Simulation summary

PW91 run on trigonal Mg3HgSTe3 (P3m1), (11-20) face, 11.1 Å film (remark: doubtful: it includes the strain energy of another functional's geometry) finished: surface energy σ = 0.24 J/m²
TPSS run on rhombohedral Au5Sb (R32), Cd on the Sb site, 1 in 4 finished: average DOS within approximately ±0.4 eV of the Fermi level = 0.290 states/eV per atom
vdW-DF-cx run on monoclinic Ru2Ir (C2/m) finished: average DOS within approximately ±0.2 eV of the Fermi level = 0.873 states/eV per atom
hybrid DFT (HSE06) run on rhombohedral Ga3AlO6 (R3), neutral Ga vacancy defect (site 2 of 3), 40-atom cell finished: computed largest gap near E_F = 3.142 eV, computed HOMO-LUMO energy gap ΔE_HL = 1.245 eV, total magnetic moment per cell = 3 μ_B, highest spin moment of any atom = 0.631 μ_B; vs observed: Al0.5Ga1.5O3 (alloy, monoclinic beta, C2/m): band gap 5.15 eV (film, XPS energy loss onset)
RPBE run on Ge3N4, thin film exposing the (0001) face, about 8 Å thick, with Sb for the outermost N finished: EA = 4.07 eV
PET-MAD-S 1.6 (machine-learned potential) run on Pd2GeSi (P4/mmm), (110) surface, 6.5 Å film finished: surface energy σ = 0.87 J/m²
HSE06@PBE run on monoclinic GeSiN2O (Cc), (010) face, 11.4 Å film finished: computed energy gap = 3.72 eV
MACE-MPA-0 (machine-learned potential) run on rhombohedral Sc2AlBiO6 (R3) finished: volume = 12.0 Å³ per atom
DFT-PBE run on rhombohedral CdZnTe2 (R3m), (11-20) face, 6.8 Å film finished: EA = 3.72 eV
HSEsol run on PaSb2, thin film exposing the (100) face, about 9 Å thick, with As for the outermost Sb finished: computed energy gap = 0.44 eV
DFT (LDA) run on cubic Ti (Fm-3m) finished: average DOS within approximately ±0.2 eV of the Fermi level = 1.577 states/eV per atom, avg. Fermi velocity v_F = 3.781 10⁵ m/s
DFT-PBEsol run on petříčekite (CuSe2), (100) face, 12.5 Å film finished: average distance from each atom to its closest neighbor = 2.387 angstrom, film thickness t from the outermost nuclear positions = 11.82 angstrom, smallest interatomic separation = 2.357 angstrom
rev-vdW-DF2 run on hexagonal NbWTe4 (P-6m2), neutral W antisite on the Te site (next to 3 Nb), 24-atom cell finished: average DOS within approximately ±0.4 eV of the Fermi level = 0.275 states/eV per atom
PET-OMAD-S (machine-learned potential) run on hexagonal Sc2In (P6_3/mmc), neutral Sc vacancy defect (14-fold site), 36-atom cell, Sc-rich finished: formation energy E_f = 1.35 eV
HSEsol run on orthorhombic BaTiTe2H2 (Pmm2), under +0.75% of biaxial strain in the (100) plane (on the ordered crystal's own axes) finished: computed largest gap near E_F = 0.593 eV, computed HOMO-LUMO energy gap ΔE_HL = 0.593 eV
DFT-PBE run on orthorhombic GeSiO4 (Cmmm) (remark: doubtful: it includes the strain energy of another functional's geometry) finished: ΔE_f = -2.08 eV atom⁻¹